Simulation summary

According to DFT-LDA, a sheet of rhombohedral WS₂ (1-layer slab) (remark: doubtful: it includes the strain energy of another functional's geometry) has a formation energy from the elements of -1.0 eV/atom.
At the DFT-LDA level, a (111)-oriented Co surface [Fm-3m] (8.0 Å thick) shows a net magnetic moment μ of 1.6 μ_B/atom.
According to DFT (PBEsol), the (001) surface of ThPd [Pnma] (5.8 Å film) has a surface formation energy of 1.5 J m⁻².
According to DFT (PBEsol), In₂Sc₂GaAlN₆ [Cm] has an enthalpy of mixing ΔH_mix from the Cm end members In₂Ga₃AlN₆ and In₂Sc₃AlN₆ of 11.55 meV atom⁻¹.
At the r2SCAN+rVV10 level, a neutral C vacancy defect (site 3 of 3) in Si₅C₃Ge₂ [Cm] (30-site supercell) shows a N(E) within ~0.4 eV of EF of 0.188 states/eV per atom.
At the DFT (PBE) level, a neutral H interstitial in Pd [Fm-3m] (27-atom cell, from the pure elements) (remark: doubtful: it includes the strain energy of another functional's geometry) shows an energy of formation of 0.0 eV.
According to DFT-LDA, a (001)-oriented scheelite-type ZrGeO₄ surface (10.5 Å thick) has an electron affinity χ of 4.1 eV.
According to LAK, Sn₃SiC₄ [P-43m] has a formation energy from the elements of 0.6 eV/atom.
At the DFT (PBEsol) level, NbWMo [P3m1] shows a lattice parameter along the a axis of 4.488 Å, a lattice parameter c of 2.763 Å, a density of 12.84 g/cc, a mean nearest-neighbor separation of 2.743 Å and a closest atom–atom distance of 2.742 Å.
According to RPBE, a (11-20)-oriented WCo surface [P-6m2] (4.0 Å thick) has a N(E) within ~0.2 eV of EF of 1.126 states/eV per atom, a spin polarisation near the Fermi level of -15.32 % and a largest on-site spin moment of 1.239 μ_B.
According to DFT (PBEsol), a neutral Sb-on-Fe antisite in NbFeSb [F-43m] (24-site supercell) has a computed largest gap near EF of 0.431 eV and a computed E_gap (HOMO-LUMO) of 0.000 eV. Experimentally, undoped NbFeSb (F-43m) has a band gap of 0.41 eV (room-temperature FTIR reflectance).
At the DFT (PBE) level, the (010) surface of W2Ag [Fmmm] (11.1 Å film) shows a N(E) within ~0.2 eV of EF of 0.743 states/eV per atom.
According to DFT (PBE), Ta incorporated on the W sublattice in WMoO₆ [P4mm] (-1.5% biaxial strain in the (001) plane, 1/4 doping) (remark: doubtful) has a total spin moment per cell of 0.102 μ_B and a largest on-site spin moment of 0.007 μ_B.
According to DFT (PBE), a (001)-oriented Fe₂RhCo surface [Cmcm] (4.1 Å thick) has a mean nearest-neighbor separation of 2.409 Å, a height difference between the highest and lowest nuclei in the film of 2.084 Å and a closest atom–atom distance of 2.379 Å.
According to DFT (PBE), Mo substituting for Zr in ZrN [I4/mmm] (under -0.75% of biaxial strain in the (001) plane, 1 in 16) has a lattice parameter along the a axis of 3.224 Å, a lattice parameter c of 4.585 Å, an average nearest-neighbor distance at the 6-coordinate dopant site of 2.297 Å and a relative variation of the volume per atom of -0.585 %.
At the PET-MAD-S 1.6+D3(BJ) (machine-learned potential) level, a sheet of InGaS₂ [P6₃mc] (1-layer slab) shows a formation energy from the elements of -0.7 eV/atom.
According to r2SCAN meta-GGA, Mo incorporated on the Ti sublattice in TiNbC₂ [R-3m] (site fraction 1/7) has a lattice parameter along the a axis of 3.121 Å, a lattice parameter c of 15.25 Å, an average nearest-neighbor distance at the 6-coordinate dopant site of 2.202 Å and a relative variation of the volume per atom of 0.015 %.
According to DFT (PBEsol), the (11-20) surface of MgCdZnO3 [P3m1] (6.6 Å film) has a surface formation energy of 1.0 J m⁻².
According to TPSS, the (100) surface of Ga2AlSb3 [Imm2] (4.3 Å film) has a computed electronic band gap of 1.2 eV.
According to DFT (PBE), a (110)-oriented NiCuSi surface [F-43m] (9.5 Å thick) has a work function φ of 4.7 eV.
According to DFT (PBEsol), the (001) surface of PdAuSn6Bi2 [P2] (5.9 Å film) has a mean nearest-neighbor separation of 2.794 Å, a height difference between the highest and lowest nuclei in the film of 3.204 Å and a closest atom–atom distance of 2.726 Å.
According to DFT (PBE), L12 PdCu₃ has a lattice parameter along the a axis of 3.728 Å. In experiments on PdCu3 (Pm-3m), a = 3.662 Å (α', ordered Cu3Au type).
According to DFT (PBE), MoSi [P213] has a volume per atom of 14 Å³/atom.
At the DFT-LDA level, a neutral Cd vacancy defect in CdPtF₆ [R-3] (32-site supercell) shows a total spin moment per cell of 2 μ_B and a largest on-site spin moment of 0.284 μ_B.
According to DFT-LDA, a (11-20)-oriented HfTaC₂ surface [R-3m] (9.5 Å thick) has a mean nearest-neighbor separation of 2.155 Å, a height difference between the highest and lowest nuclei in the film of 7.857 Å and a closest atom–atom distance of 2.067 Å.
At the DFT (PBE) level, La₂ScAlO₆ [R-3] shows a formation energy from the elements of -3.4 eV/atom.
According to DFT (PBE), WGe₂ [Immm] (at a (100) biaxial strain of +0.8%) has a N(E) within ~0.4 eV of EF of 0.298 states/eV per atom.
At the DFT-LDA level, Sb4Se5S [Pmn21] shows a me* of 0.37 m_e.
At the DFT (PBEsol) level, K₂Li₂HfTiN₄ [I-42m] shows a static relative permittivity of 12.
At the PET-OMat-S (machine-learned potential) level, a neutral W vacancy defect (site 2 of 2) in W₃MoSi₈ [P2/m] (supercell size: 24 atoms, reference: pure elements) shows an energy of formation of 3.5 eV.
At the DFT-LDA level, a neutral Bi vacancy (site 1 of 2) in GeBi4Te7 [P-3m1] (36-atom cell, from the pure elements) (remark: doubtful: it includes the strain energy of another functional's geometry) shows an energy of formation of 3.1 eV.
According to DFT (PBE), a (001)-oriented FeB-type MnB surface [Pnma] (8.2 Å thick) has a work function φ of 4.8 eV.